First-principles data

Task: estimate the r²SCANh result for NbSbO5 (#9).
Answer: theoretical smallest direct gap 3.384 eV

Q: What does HSE06@PBE give for SnC (P3m1)?
A: The theoretical smallest direct gap is 1.410 eV.

Q: What does PBE0@PBE give for ordered Ga0.5Al1.5O3 (#146) ([0001] axis strained uniaxially by -2%)?
A: The theoretical smallest direct gap is 7.039 eV.
Experimentally, Ga0.5Al1.5O3 (alloy, R-3c) has a band gap of 7.88 eV (film, XPS energy-loss onset).

Q: What does PBE give for MgSc2SiO6 (P-6m2)?
A: The theoretical smallest direct gap is 2.115 eV.

Q: What does RPBE give for ZnCd4Mg2S7 (#166) (biaxially strained by +2% in the (0001) plane, cell otherwise fixed)?
A: The theoretical smallest direct gap is 0.800 eV.

Task: estimate the HSE06 result for ordered Sc0.5In0.5N (#123).
Answer: theoretical smallest direct gap 2.088 eV

Q: What does HSE06@PBE give for a sheet of ordered WS0.5Se1.5?
A: The theoretical smallest direct gap is 2.080 eV.

Task: estimate the GLLB-SC result for GaScO3 (R3c).
Answer: theoretical smallest direct gap 6.040 eV